Computed values

| Formula | Symmetry | Case | Functional | Remark | Calculated bandgap energy [eV] | experiment |
|---|---|---|---|---|---|---|
| As<sub>3</sub>Ga<sub>4</sub>P | Cm | - | HSE06@PBE | - | 1.20 | As3Ga4P (alloy, F-43m): band gap = 1.72 eV (film, photoluminescence) |
| HfS<sub>2</sub>Se<sub>2</sub>Zr | P2/m | - | PBE0@PBE | - | 1.74 | - |
| B<sub>2</sub>NbO<sub>8</sub>Ta | I-4m2 | - | GW (G0W0@PBE) | - | 4.31 | - |
| S<sub>4</sub>SnZr | P2/m | free-standing 2D crystal, 1 layer | PBE+D3(BJ) | - | 0.29 | - |
| lithium metasilicate (Li<sub>2</sub>SiO<sub>3</sub>) | Cmc2<sub>1</sub> | (110) face, 13.7 Å film | PBE | - | 4.54 | - |
| SeTe<sub>2</sub> | C2 | - | PBE+D3 | doubtful: the gap is so narrow that the bands may be crossed or inverted | 0.11 | - |
| CdHgS<sub>4</sub>Zn<sub>2</sub> | P3m1 | (11-20) face, 9.8 Å film | r2SCAN | - | 1.98 | - |
| zinc blende tantalum carbide | - | (110) face, 8.5 Å film | revPBE | - | 0.00 | - |